## GdFeCoGe2 (I-4m2)
DFT-PBEsol results
density of states within about 0.2 eV of the Fermi level: 0.585 states/eV per atom
spin polarisation near the Fermi level: -8.49 %
largest spin moment on one atom: 6.802 μB

## demicheleite-(Br) (bismuth sulfide bromide), uniaxial [010] strain of +1.2%
PBE+D3(BJ) results
volume: 26.9 Å³ per atom
expt.: unstrained BiSBr (Pnma): volume 26.00 Å³/atom (diffraction)

## KBiF6 (P42/mcm)
DFT-PBEsol results
lowest optical phonon at the zone centre (negative if imaginary): -30.56 cm⁻¹

## trigonal In4Cu7Pd (No. 164), uniaxial [11-20] strain of +0.5%
DFT-PBEsol results
mean transverse strain: -0.223 %

## tetragonal ordered Ge0.25Si0.75 (No. 115), +3% isotropic strain within the (100) plane
MACE-MPA-0 (machine-learned potential) results
volume: 22.0 Å³ per atom

## cubic AlScY2O6 (No. 225)
PET-OMat-S (machine-learned potential) results
lowest optical phonon at the zone centre (negative if imaginary): -310.7 cm⁻¹

## trigonal SnZrHfS6 (No. 156), +0.75% isotropic strain within the (0001) plane
PBE+D3(BJ) results
lattice constant a: 3.659 Å
lattice constant c: 17.21 Å
density: 4.831 g/cm³
mean distance to the nearest neighbour: 2.564 Å
shortest distance from Hf to its first shell of neighbours: 2.549 Å
longest distance from Hf to its first shell of neighbours: 2.549 Å

## rhombohedral Al4Br7 (No. 166)
DFT-PBEsol results
computed smallest direct gap: 2.361 eV

## tetragonal RuTiBa2O6 (No. 123), at the lattice parameters of Sr2TiRuO6
DFT-PBE results
density of states within about 0.2 eV of the Fermi level: 0.353 states/eV per atom

## hexagonal Pt5Ca (No. 191)
DFT-PBEsol results
formation energy: -0.50 eV per atom

## monoclinic GaMn2Li3O6 (No. 12)
PBE+U results
computed gap between filled and empty bands at the mesh's k-points, which can be wider than the band gap (0 if under 0.1 eV): 1.65 eV

## cubic ScMg4Ca (No. 216), at the lattice parameters of CaMg4Y
DFT-r2SCAN results
computed band gap: 0.00 eV